DFT results

Crystal & Space group & System & Functional & Remark & Result & lab value \\
\hline
chalcopyrite CuGaS2 & - & - & r2SCAN, harmonic & without LO-TO splitting & highest Γ-point phonon frequency 361 cm⁻¹ & highest zone-centre phonon = 372 cm⁻¹ (chalcopyrite, Raman spectroscopy) \\
tetragonal Nd1 O4 V1 & I41/amd & - & optB86b-vdW & - & ΔEf -3.16 eV atom⁻¹ & - \\
monoclinic Au1 I3 Rb1 & C2/m & on the r2SCAN+rVV10 structure & QSGW with the vertex & - & theoretical energy gap 1.19 eV & band gap = 1.11 eV (distorted double perovskite, monoclinic, powder absorption spectroscopy) \\
klockmannite CuSe & - & - & PBE0 & - & a 4.019 Å; length of lattice vector c 17.378 Å & a = 3.94, c = 17.26 Å (hexagonal) \\
monoclinic K1 P3 Si2 & C2/c & - & r²SCAN & - & atomisation energy per atom 3.84 eV atom⁻¹ & - \\
hexagonal Cu1 Dy1 Ge1 & P63mc & - & rev-vdW-DF2 & - & average volume per atom 18.6 Å^3/atom & - \\
PdCrO2 & R-3m & - & B3LYP & - & average volume per atom 11.6 Å^3/atom & - \\
strontianite (SrCO3) & Pnma & - & PET-OMAD, Reuss's bound at 300 K, on a structure that the potential relaxed and DFT didn't & - & B0 53 GPa & bulk modulus = 62 GPa (powder, high-pressure X-ray diffraction) \\
trigonal F12 H24 N6 O12 S3 Sb4 & P3 & - & PBE+D3 & - & ε∞ 2.63 & - \\
antifluorite Li2Te & Fm-3m & - & HSE06, corrected for spin-orbit coupling & - & theoretical energy gap 2.89 eV & - \\
A15 Nb3Ir & - & - & r2SCANh & - & θ_Debye 418 K & Debye temperature = 409 K (polycrystal, calorimetric, low-temperature specific heat) \\
hexagonal Cu1 Ge1 La3 Se7 & P63 & - & AM05 & - & ΔEf -1.41 eV atom⁻¹ & - \\
orthorhombic Ba3 Gd2 P4 S16 & Pbcn & - & GGA-PBE & - & ΔEf -1.20 eV atom⁻¹ & - \\
tetragonal Ag1 Zr2 & I4/mmm & - & r2SCAN0 & - & average volume per atom 21.3 Å^3/atom & volume = 21.08 Å³/atom (diffraction) \\
monoclinic O3 Sm2 & C2/m & - & revPBE & - & a 14.535 Å; b 3.643 Å; length of lattice vector c 8.971 Å; ∠(a, c) 100.48 deg & a = 14.16, b = 3.621, c = 8.84 Å (powder X-ray diffraction, on the paper's own axes) \\
B2 RhAl & Pm-3m & - & optB88-vdW & - & average volume per atom 13.5 Å^3/atom & - \\